Q: What does MS2 give for SnGeTi₂O₈ (#47) (+1.6% uniaxial strain along [001], other dimensions held) (remark: doubtful: it includes the strain energy of another functional's geometry)?
A: The strain energy E_s is 2.042 meV atom⁻¹.

Task: estimate the HSE06@PBE result for Cd3ZnTe4 (Pm).
Answer: computed lowest direct bandgap 1.454 eV

Q: What does PBE+D3(BJ) give for Al4SeS3 (P-3m1) (P-3m1 order with 0% unlike pairs)?
A: The volume per atom is 22 Å³/atom.

Task: estimate the DFT-PBEsol result for Mg₃CuZn₂O₆ (#8).
Answer: density of electronic states g(E) within roughly 0.4 eV on either side of the Fermi level 0.238 states/eV per atom, spin polarisation near the Fermi level -65.36 % and highest spin moment of any atom 0.602 Bohr magnetons

Q: What does DFT-r2SCAN give for Li₂CuFeO₃ (#136)?
A: The net magnetic moment μ is 0.6 μ_B/atom.

Q: What does DFT-r2SCAN give for Pb₃SnTi₂O₉ (#99) (remark: doubtful: it relaxed to a cell whose proportions differ from the given one's by over 8%)?
A: The computed lowest direct bandgap is 3.076 eV.

Q: What does MACE-MPA-0 (machine-learned potential) give for CdHgSSe (P3m1) (-0.8% uniaxial strain along [0001])?
A: The lowest optical-branch frequency at the BZ center (negative for an imaginary mode) is 28.46 1/cm.

Task: estimate the HSE06@PBE result for beta-quartz GeO₂.
Answer: computed bandgap energy 5.1 eV
Measurements on GeO2 (rutile, P42/mnm) find an optical gap of 5.35 eV (direct-allowed transition).

Task: estimate the AM05 result for ScAlP₂ (#156) (at 4 GPa).
Answer: computed bandgap energy 1.6 eV

Q: What does r2SCAN+rVV10 give for Al₂SeS (#160)?
A: The formation enthalpy is -0.9 eV atom⁻¹.

Task: estimate the DFT-PBE result for Cs₂SnI₆ double perovskite (+1% biaxial strain in the (110) plane, other dimensions held).
Answer: strain energy E_s 0.473 meV atom⁻¹ and mean in-plane stress (negative in compression) 0.152 GPa

Q: What does DFT-PBE give for HfO₂ (#137)?
A: The computed lowest direct bandgap is 4.913 eV.
Measurements on HfO2 (monoclinic, P21/c) find a smallest direct gap of 5.61 eV (powder, 300 K, diffuse reflectance).

Q: What does DFT (LDA) give for TiCoCuNi (#99)?
A: The highest spin moment of any atom is 0.000 Bohr magnetons.

Q: What does DFT-PBEsol give for Bh CoPt (P-6m2) (on the lattice of CoAg)?
A: The mean distance to the closest neighbouring atom is 2.666 angstrom and the average nearest-neighbor distance at the 12-coordinate Pt site is 2.692 angstrom.

Task: estimate the PET-OMAD-S+D3(BJ) (machine-learned potential) result for HfSSe (#156).
Answer: volume per atom 21 Å³/atom

Task: estimate the PET-OMat-S+D3(BJ) (machine-learned potential) result for CdZnSe₂ (#156).
Answer: elastic stiffness coefficient c44 16.07 GPa, Poisson's ratio (Voigt–Reuss–Hill average) 0.347, longitudinal wave velocity of the polycrystalline aggregate 3.817 km/s, isotropic aggregate V_S 1.847 km/s and Debye temperature from elastic constants 209.6 K